{"formula": "Cr4Mo3", "sg": "C2/m", "case": "+0.75% biaxial strain in the (001) plane", "xc": "PBEsol", "average volume per atom [A^3/atom]": 13.2}
{"formula": "orthorhombic ZrPdSi (zirconium palladium silicide)", "sg": "Pnma, no. 62", "case": "at 2 GPa", "xc": "PBEsol", "average volume per atom [A^3/atom]": 15.9}
{"formula": "SnSiC3", "sg": "R3m", "xc": "r2SCAN+rVV10", "average volume per atom [A^3/atom]": 11.9}
{"formula": "rhombohedral NaUO₄ (sodium uranium oxide)", "sg": "R3̄m, no. 166", "case": "+3.6% biaxial strain in the (0001) plane", "xc": "r2SCAN+SOC", "average volume per atom [A^3/atom]": 13.7, "experimental value": "unstrained NaUO4 (R-3m): volume 13.28 Å³/atom (diffraction)"}
{"formula": "orthorhombic intermetallic Sr₂IrPtGa₄", "sg": "Amm2, no. 38", "case": "+1.5% biaxial strain in the (001) plane", "xc": "r2SCAN", "average volume per atom [A^3/atom]": 22.0}
{"formula": "orthorhombic-I zirconium dioxide", "sg": "Pbca, no. 61", "case": "-0.8% biaxial strain in the (001) plane", "xc": "PET-OMAD-S (machine-learned potential)", "average volume per atom [A^3/atom]": 11.0, "experimental value": "unstrained ZrO2 (P21/c): volume 11.74 Å³/atom (diffraction)"}
{"formula": "orthorhombic intermetallic CaIrPb₂", "sg": "Cmcm, no. 63", "xc": "HSEsol", "average volume per atom [A^3/atom]": 23.4}
{"formula": "triclinic C₈H₆N₂O₂Se₄", "sg": "P1̄, no. 2", "xc": "HSE06+D3(BJ)", "average volume per atom [A^3/atom]": 13.0}
{"formula": "Rh2Pd3", "sg": "R-3m", "case": "+1.6% uniaxial strain along [1-100]", "xc": "PET-OMat-S (machine-learned potential)", "average volume per atom [A^3/atom]": 14.9}
{"formula": "tetragonal LaAg₂O₄ (lanthanum silver oxide)", "sg": "I4₁/a, no. 88", "xc": "r2SCAN", "average volume per atom [A^3/atom]": 13.8}
{"formula": "Na4KI5", "sg": "R-3m", "xc": "HSE06", "average volume per atom [A^3/atom]": 36.2}
{"formula": "orthorhombic intermetallic TiNi₆Al", "sg": "Pmm2, no. 25", "xc": "vdW-DF-C09", "average volume per atom [A^3/atom]": 11.2}